{"compound": "CoPt2Ni", "space_group": "Pmmm", "method": "PBE", "theoretical band gap [eV]": 0.00}
{"compound": "GeSiN2O", "space_group": "Cc", "system": "(010) surface, 11.3 Å film", "method": "HSE06@PBE", "theoretical band gap [eV]": 3.89}
{"compound": "LaTaO4", "space_group": "I-4m2", "system": "(100) surface, 6.0 Å film", "method": "PBE", "theoretical band gap [eV]": 1.76}
{"compound": "chalcopyrite AGS (110) surface", "system": "14.0 Å film", "method": "r2SCAN", "theoretical band gap [eV]": 2.01, "experiment": "bulk AgGaS2 (I-42d): band gap 2.64 eV (optical absorption edge)"}
{"compound": "trigonal Al2AsSb", "space_group": "P3m1", "method": "HSEsol", "theoretical band gap [eV]": 0.93}
{"compound": "orthorhombic AgTlTe (010) surface", "space_group": "Pnma", "system": "4.9 Å film", "method": "HSE06@PBE", "remark": "doubtful: the cells may differ in a second way, such as a distortion that only some of them made, so their differences needn't come from the stated change", "theoretical band gap [eV]": 1.10}
{"compound": "SnPbGe2Si20", "space_group": "P1", "method": "HSE06", "theoretical band gap [eV]": 0.73}
{"compound": "Mg2ZnO3", "space_group": "P-3m1", "method": "HSE06@PBE", "theoretical band gap [eV]": 4.98}
{"compound": "VWSi4", "space_group": "Cmmm", "system": "(100) surface, 11.2 Å film", "method": "r²SCAN+rVV10", "theoretical band gap [eV]": 0.00}
{"compound": "orthorhombic MgZnO2", "space_group": "Pmc21", "method": "GW (G0W0 from PBEsol)", "theoretical band gap [eV]": 3.65, "experiment": "MgZnO2 (alloy, P63mc): band gap 4.5 eV (film)"}
{"compound": "monoclinic Si3C5", "space_group": "Cm", "method": "GLLB-SC", "theoretical band gap [eV]": 0.72}
{"compound": "orthorhombic In2AlBSb4", "space_group": "Pmm2", "method": "SCAN", "theoretical band gap [eV]": 0.00}
{"compound": "monoclinic Pb5S4Te (010) surface", "space_group": "C2/m", "system": "8.6 Å film", "method": "HSE06", "theoretical band gap [eV]": 1.89}
{"compound": "monoclinic Ge2SeS", "space_group": "Pm", "method": "HSE06", "theoretical band gap [eV]": 0.62, "experiment": "Ge2SeS (alloy, Pnma): band gap 1.38 eV (polarised absorption and photoreflectance)"}
{"compound": "monoclinic Ge2SeTe", "space_group": "P21/m", "system": "freestanding sheet, 1 layer", "method": "PBE0@PBE", "theoretical band gap [eV]": 1.50}
{"compound": "orthorhombic hafnium dioxide (100) surface", "space_group": "Pca21", "system": "7.8 Å film", "method": "PBE", "theoretical band gap [eV]": 4.21, "experiment": "HfO2 (phase not stated): band gap 6.0 eV (gate oxide)"}